Calculated properties

According to DFT-PBEsol, the (2 0 1) face of monoclinic RhCo5 [Cm] has a surface energy γ of 2.66 J/m^2.
According to DFT-r2SCAN, the (1 0 1) face of orthorhombic Mo3Y2Ge4 [Pnma] has a work function of 3.35 eV.
At the r²SCAN, from the optical spectrum level, rhombohedral TiHfN2 [R-3m] shows an intraband plasma frequency of 7.12 eV.
According to DFT-r2SCAN, the (2 1 0) face of cubic AlPd [P213] has a work function of 4.50 eV.
At the DFT-HSE06 level, trigonal Ag3YSe3 [P-31m] shows a calculated lowest direct bandgap of 1.56 eV, a calculated band-gap energy (incl. SOC) of 1.44 eV, a volumetric mass density of 6.44 g/cm^3 and an energy above the convex hull of competing phases of 20 meV per atom.
According to DFT-r2SCAN, the (2 1 3) face of tetragonal Ni2Si [I4/mmm] (without spin polarization) has a surface energy γ of 1.73 J/m^2.
According to DFT-r2SCAN, Ni12Pt3Al [P4/mmm] has a bulk elastic modulus of 215 GPa.
At the r²SCAN+rVV10, harmonic level, Tl2Ag2GeTe4 [Fmm2] shows a lowest cell-doubling phonon frequency (r2SCAN, negative if imaginary) of 4 cm-1, a maximum Γ-point phonon frequency ω_max (r²SCAN, no non-analytic term correction) of 220 cm-1, a lowest zone-centre optical mode frequency calculated with r2SCAN (negative if imaginary) of 15 cm-1, a mean phonon wavenumber at the r²SCAN level of 85 cm-1, a phonon zero-point energy computed with the r2SCAN functional of 15.7 meV per atom and an ω_upper/ω_lower of the lowest phonon gap (r2SCAN, 1 if none) of 1.3.
According to HSE06+D3, hexagonal SnKSb [P63mc] has a volume of 34.1 Å³ per atom. When it is measured, the volume is 35.89 Å³/atom (diffraction).
At the vdW-DF3-opt2 level, tetragonal RuBaB [P4/nmm] shows a largest local moment of 0.07 μ_B, a net magnetization of 0.07 T and a Fermi-level spin polarization magnitude of 11 %.
According to DFT-r2SCAN, orthorhombic FeTaB3 [Cmcm] has a magnetization M of 0.00 μB per atom.
According to DFT-r2SCAN, Ca3ZnO [Pm-3m] has a formation energy from the elements of -1.34 eV atom⁻¹.
At the DFT-r2SCAN level, the (112) surface of Ag4TeS5 [I4/m] shows a work function of 5.35 eV.
At the DFT-r2SCAN level, orthorhombic SnCdLi2Se4 [Pmn21] shows an EPC constant λ at a p-type doping level of 0.05 holes/atom (r2SCAN) of 0.371, a r2SCAN ωln for hole doping of 0.05 per atom of 6.4 meV, a superconducting Tc from an anisotropic r2SCAN calculation at a hole concentration of 0.05 per atom of 0.1 K and a SC transition temperature (r2SCAN, hole-doped, 0.05 h⁺/atom) of 0.1 K.
According to DFT-r2SCAN, tetragonal ZrHfN2 [P4/mmm] has a volumetric mass density of 10.46 g/cm^3, an energy above the convex hull of competing phases of 64 meV per atom, a cohesive energy of 7.31 eV atom⁻¹ and a DOS at the Fermi level of 0.31 per eV per atom.
According to r²SCAN+rVV10, rocksalt MgS [Fm-3m] has a volumetric mass density of 2.69 g/cm^3, an energy above the convex hull of competing phases of -847 meV per atom and a cohesive energy of 4.14 eV atom⁻¹. When it is measured, the density is 2.68 g/cm³ (pycnometry) and the cohesive energy is 4 eV per atom (from formation heats).